DFT results

Crystal & Space group & System & Theory & Remark & Result & measured \\
\hline
Al2GaYO6 & R3 & - & SevenNet-0 (machine-learned potential) & - & isotropic shear modulus μ (Hill approximation) 78.56 GPa; polycrystalline Young's modulus (Hill) 205.2 GPa; elastic stiffness coefficient c11 319.9 GPa; elastic stiffness coefficient c12 153.4 GPa; elastic stiffness coefficient c13 99.97 GPa; elastic stiffness coefficient c33 258.9 GPa & - \\
VAu2CS & P-6m2 & in the Tl2VCS lattice & BLYP & - & DOS within ~0.2 eV of EF 1.017 states/eV per atom & - \\
AlGa2InO6 & Cm & uniaxial strain ε = +3% along [010] & PBEsol & - & volume per atom 11 Å³/atom & - \\
Au2MnBa & P4/mmm & ε_biax = -1% in the (110) plane & PBEsol & - & out-of-plane strain normal to (110) 0.846 % & - \\
NbW2MoSe8 & Pmm2 & - & PBE+D3(BJ) & - & ΔEf -0.7 eV per atom & - \\
InS & R3m & - & PBE+D3(BJ) & without LO-TO splitting & highest Γ-point phonon frequency 291 cm⁻¹ & InS (Pnnm): highest zone-centre phonon 317.6 cm⁻¹ (single crystal, 300 K, Raman scattering) \\
SnSi5C6 & C2 & external pressure of 10 GPa & LDA & - & mh* (harmonic average over directions) 0.556 m₀ & - \\
In4Ag3 & I4/mmm & - & r2SCAN & - & volume per atom 22 Å³/atom & - \\
Pt2GdSi & Pnma & - & PBE+U & - & ΔEf -1.1 eV per atom & - \\
Ti2ZrHfSi8 & Cm & ε_biax = +1.6% in the (001) plane & PBE & - & maximum distance from Si to its first-shell neighbors 3.122 Å; out-of-plane strain normal to (001) -1.106 % & - \\
Lu & P6_3/mmc & external pressure of 6 GPa & r2SCAN & - & volume per atom 26 Å³/atom & Lu (P63/mmc) at ambient pressure: volume 29.50 Å³/atom (diffraction) \\
W2CTa & R-3m & - & PBEsol & - & DOS within ~0.2 eV of EF 0.625 states/eV per atom; average Fermi velocity 3.899 10⁵ m/s & - \\
CdRbBr3 & P6_3mc & - & PBEsol & - & me* 0.30 m₀ & - \\
Co3Fe3Mn2 & Pmm2 & - & MEAM (force field) & without LO-TO splitting & highest Γ-point phonon frequency 344 cm⁻¹ & - \\
Al4Cu2NiRu & Pmmm & - & PET-OMat-S (machine-learned potential) & - & ΔEf -0.5 eV per atom & - \\
VTi3O8 & C2/m & uniaxial strain ε = +3% along [010] & WC & doubtful & DOS within ~0.4 eV of EF 0.279 states/eV per atom; spin polarisation of the electronic states near the Fermi level 88.53 % & - \\
PbSnSSe & Pm & - & TPSS & - & me* 0.18 m₀ & - \\
Ca2TaTiO6 & Fm-3m & on the lattice of Sr2TaTiO6 & PBE & - & computed E_gap 0.0 eV & - \\
Al4Ti8CN3 & P-3m1 & ε_biax = +2% in the (0001) plane & r2SCAN & - & a-axis length 3.061 Å; unit-cell parameter c 26.95 Å; crystallographic density Dx 4.139 g/cm3; avg. NN distance rNN 2.286 Å; d_min(C–first shell) 2.109 Å; maximum distance from C to its first-shell neighbors 2.109 Å & - \\
Mo2Rh2Cu & I4mm & - & r2SCAN & - & DOS within ~0.2 eV of EF 0.734 states/eV per atom & - \\
Cu2WS2Se2 & Fmm2 & +0.8% uniaxial strain along [010] & PBE+D3(BJ) & - & computed direct band gap 1.336 eV & - \\
Zn4CdS5 & R3m & uniaxial strain ε = +2.25% along [0001] & PBEsol & - & a-axis length 3.819 Å; unit-cell parameter c 48.66 Å; crystallographic density Dx 4.330 g/cm3; avg. NN distance rNN 2.354 Å; d_min(Cd–first shell) 2.480 Å; maximum distance from Cd to its first-shell neighbors 2.533 Å & - \\
CdMg4O5 & I-4m2 & +1.6% biaxial strain in the (001) plane & B3LYP & - & computed E_gap 3.8 eV & - \\
Sn3Ge3Si4 & Imm2 & - & LDA & - & Debye characteristic temperature from elastic data 348.6 K & - \\
Ni4CoSi10 & I4/m & ε_biax = -2% in the (001) plane & r2SCAN & - & a-axis length 8.284 Å; unit-cell parameter c 5.490 Å; crystallographic density Dx 5.064 g/cm3; avg. NN distance rNN 2.294 Å; d_min(Co–first shell) 2.291 Å; maximum distance from Co to its first-shell neighbors 2.291 Å & - \\
NaLi2Bi3S6 & C2/m & +1.5% biaxial strain in the (010) plane & HSE06 & - & computed E_gap 2.1 eV & - \\
GaInN2 & P3m1 & [0001]–[1-100] shear strain: +2.4% & LDA & - & computed E_gap 0.5 eV & In0.5Ga0.5N (alloy, wurtzite, P63mc): band gap 1.75 eV (film, 295 K, optical absorption) \\
WNbLiO6 & R3 & - & PBE & - & lowest zone-centre optic mode frequency (negative when imaginary) 113.2 cm⁻¹; average high-frequency dielectric constant 5.674; n_avg (long-wavelength limit, mean over directions) 2.382; signed birefringence (nε − nω) -0.072 & - \\
B2 RuGa & Pm-3m & - & MACE-MPA-0 (machine-learned potential) & - & vL (polycrystal) 5.494 km s⁻¹; S-wave velocity of the polycrystalline material 2.934 km s⁻¹; Debye characteristic temperature from elastic data 404.6 K & - \\
SnCSi2O8 & C2 & - & LDA & - & me* 0.66 m₀ & - \\
NiHfSi & F-43m & - & WC & - & computed E_gap 0.7 eV & - \\
TlGaSeTe & R3m & - & rev-vdW-DF2 & doubtful: it includes the strain energy of another functional's geometry & ΔEf -0.2 eV per atom & - \\